Formula & Space group & Case & lab value & Theory & Remark & Volume per atom [Å3/atom] \\
\hline
Cd$_3$HgSb$_4$As$_4$ & R3m & - & - & r2SCAN & - & 25.6 \\
PdPt$_7$Ge$_2$ & Cm & - & - & HSE06 & - & 15.9 \\
Y$_2$Sc$_2$Se$_3$S & Pm & (001) in-plane biaxial strain of -2% & - & PET-OMat-S (machine-learned potential) & - & 21.2 \\
SrNaN & I4mm & - & - & SCAN & - & 17.3 \\
LiVOsSi & F-43m & - & - & PET-MAD-S 1.6 (machine-learned potential) & - & 12.5 \\
nickel titanium (TiNi) & P4/nmm & - & TiNi (P21/m): volume 13.64 Å³/atom (diffraction) & AM05 & - & 13.1 \\
Sr$_2$PdIn$_3$ & Cm & - & - & r²SCAN+SOC & - & 27.7 \\
Pb$_3$ZnSe$_2$Te$_2$ & R-3m & - & - & PBEsol & - & 28.0 \\
gallium(III) nitride (GaN) & - & (10-10) in-plane biaxial strain of +2% & unstrained GaN (P63mc): volume 11.52 Å³/atom (diffraction) & TM & - & 11.7 \\
Sr$_2$LaCu & P4mm & - & - & r²SCAN+SOC & - & 37.4 \\
MgHgO$_2$ & P6$_3$/mmc & - & - & LAK & - & 13.8 \\
GeSSe & Cc & - & - & LAK & - & 27.1 \\
Be$_3$Hg$_2$ZnS$_6$ & P3m1 & (0001) in-plane biaxial strain of -1.2% & - & PET-OMat-S (machine-learned potential) & - & 18.8 \\
monoclinic aluminium niobate & C2/m & (001) in-plane biaxial strain of -2% & - & PBEsol & - & 11.4 \\
BeMgCd$_2$Te$_3$Se & Cm & - & - & r²SCAN-L & - & 29.6 \\
BeCuGe$_2$As$_4$ & I-42m & - & - & PET-OMat-S (machine-learned potential) & - & 21.1 \\
CaLa2Ga3 & P4/mmm & - & - & BEEF-vdW & - & 26.7 \\
Cd$_4$Zn$_2$Al & I4/mmm & - & - & vdW-DF-cx & doubtful: it relaxed to a cell whose proportions differ from the given one's by over 8% & 20.2 \\
CaScLi$_2$Ga$_2$ & P-3m1 & (0001) in-plane biaxial strain of +4.5% & - & LDA & - & 20.6 \\
Sn$_3$SiGe$_4$ & Cm & under 1 GPa pressure & - & LDA & - & 25.2 \\
FeZnAl & Fmm2 & - & - & MACE-MPA-0 (machine-learned potential) & - & 13.0 \\
Mg$_2$AuAg & P4/mmm & - & - & mBEEF & - & 17.3 \\
GdRu2 & Fd-3m & - & - & PBEsol & not the ground state & 17.4 \\
Hf$_2$NiSi$_2$ & Immm & - & - & SevenNet-0 (machine-learned potential) & - & 15.7 \\
HfZrN2 & P4/mmm & - & - & PET-OMat-S (machine-learned potential) & - & 11.9 \\
La$_2$MgZnN & P4/mmm & - & - & HSE06 & - & 22.8 \\
indium(III) oxide (In$_2$O$_3$) & P6$_3$/mmc & - & In2O3 (R-3c): volume 12.61 Å³/atom (diffraction) & mBEEF & - & 13.6 \\
Ti$_2$MoNi & P4/mmm & - & - & WC & - & 14.3 \\
hexagonal gallium(II) telluride & P6$_3$/mmc & uniaxial strain ε = -1.2% along [1-100] & unstrained GaTe (C2/m): volume 29.94 Å³/atom (diffraction) & rVV10 & - & 31.5 \\
Al$_5$N$_3$As$_2$ & R3m & - & - & PET-OMat-S (machine-learned potential) & - & 14.4 \\
CaGeSe2 & R-3m & - & - & PET-MAD-S 1.6 (machine-learned potential) & - & 24.7 \\
Ga3AlAsSb3 & P3m1 & - & - & HSE12s & - & 27.5 \\